DFT results

With MACE-MPA-0 (machine-learned potential), we obtain for rhombohedral Al1 Bi2 O6 Ti1 (R3) a second-order elastic constant C44 of 40.04 GPa, a Voigt-Reuss-Hill Poisson ratio ν_VRH of 0.334, a longitudinal sound velocity vl (polycrystalline) of 4.590 km/s, a polycrystalline shear wave velocity of 2.292 km/s and a θD from the mean sound velocity of 333.8 K. Calculations on trigonal ordered AlAs0.5Sb0.5 (P3m1) with PBE (remark: without LO-TO splitting) yield an ω_max(Γ) of 345 cm^-1. With r2SCAN, we obtain for ZrSn3C4 (P-43m) a volume per atom of 16 A^3/atom. Calculations on rhombohedral ordered Ta0.2Nb0.8N (R-3m) with PBEsol yield a DOS near EF (about ±0.2 eV) of 0.457 states/eV per atom. With PBE+D3(BJ), we obtain for alpha-quartz GeO2 (P3221) a volume per atom of 13 A^3/atom. Measurements on GeO2 (P3221) find a volume of 13.54 Å³/atom (298 K, diffraction). Calculations on Ge4S7Se (P3m1) (+1% biaxial strain in the (0001) plane) with PBE+D3(BJ) yield a volume per atom of 20 A^3/atom. With PBE, we obtain for a two-dimensional crystal of ordered TiTe1.5S0.5 (-1.5% biaxial strain in its plane) a calculated band gap of 0.0 eV. Calculations on PtS2 (P-3m1) with rev-vdW-DF2 yield a volume per atom of 18 A^3/atom. As measured, PtS2 (P-3m1) has a volume of 18.26 Å³/atom (diffraction). Calculations on β-FeB (Pnma) with LDA yield a magnetic moment per atom of 0.5 μB/atom. Experimentally, FeB (Pnma) has a saturation moment per atom of 0.55 μB (beta-FeB type, 4 K, magnetometry). Calculations on CdZn2S2Se (P3m1) (+1.2% biaxial strain in the (0001) plane) with PBEsol yield a volume per atom of 22 A^3/atom. Calculations on geikielite (MgTiO3) (-2% uniaxial strain along [11-20]) with PBEsol yield a calculated band gap of 3.5 eV. In the lab, unstrained MgTiO3 (geikielite, R-3) shows a band gap of 3.7 eV. Calculations on zinc blende AlP with LDA yield a calculated band gap of 1.5 eV. Experiment gives it a band gap of 2.41 eV (adamantine, 300 K). With PBE+D3(BJ), we obtain for tetragonal Ag1 Al1 Te2 (I-42d) (+0.75% biaxial strain in the (001) plane) an orientationally averaged effective hole mass (harmonic average) of 0.287 m_0, a strain energy Es of 0.440 meV atom⁻¹ and a mean in-plane stress σ∥ (positive = tensile) of 0.309 GPa. Calculations on tetragonal Ca6 Pb1 Sr1 (P4/mmm) with PBEsol yield a lattice constant a of 5.287 Å, a unit cell dimension c of 10.63 Å, a volumetric mass density of 2.990 g cm⁻³ and an average nearest-neighbor distance of 3.589 Å. Calculations on wurtzite AlAs with r2SCAN yield a lowest zone-center optical phonon frequency (negative if imaginary) of 76.77 cm^-1. Calculations on In4GaAlSb6 (P3m1) with PBEsol yield a volume per atom of 33 A^3/atom. Calculations on a two-dimensional crystal of ordered Mg0.5Cd0.5Cl2 (+4% uniaxial strain in its plane, at right angles to a shortest lattice vector) with PBE+D4+SOC yield an IP of 7.8 eV. Calculations on N1 Ti1 with TPSS yield a DOS near EF (about ±0.2 eV) of 0.421 states/eV per atom and a mean carrier speed at the Fermi energy of 7.068 10⁵ m/s. Calculations on cubic Mo1 Pt1 Si1 (F-43m) with MACE-MPA-0 (machine-learned potential) yield a GH of 18.51 GPa, a Young's modulus E in the Hill approximation of 53.97 GPa, a second-order elastic constant C11 of 218.7 GPa, a second-order elastic constant C12 of 209.9 GPa, a second-order elastic constant C44 of 42.86 GPa and a Voigt-Reuss-Hill Poisson ratio ν_VRH of 0.458. Calculations on monoclinic Al1 In1 N3 Sc1 (Cm) with PET-OMAD-S (machine-learned potential) yield a K0 of 149 GPa. With r2SCAN, we obtain for K2Mn2Si2O7 (P-31m) a magnetic moment per atom of 0.0 μB/atom. With PBEsol, we obtain for rhombohedral C2 Cu1 La1 O6 (R-3) (remark: doubtful) a me* of 1.76 m_0. Calculations on rhombohedral C1 Cr1 Ti1 (R3m) with PBEsol yield a ρ0λ within the basal plane of 10.89 10⁻¹⁶ Ω m² and a ρ0λ along c of 11.73 10⁻¹⁶ Ω m². With r2SCAN, we obtain for tetragonal Ca1 Ge1 H1 Ni1 (P4/nmm) (+1% biaxial strain in the (100) plane, other dimensions held) a DOS near EF (about ±0.2 eV) of 0.331 states/eV per atom.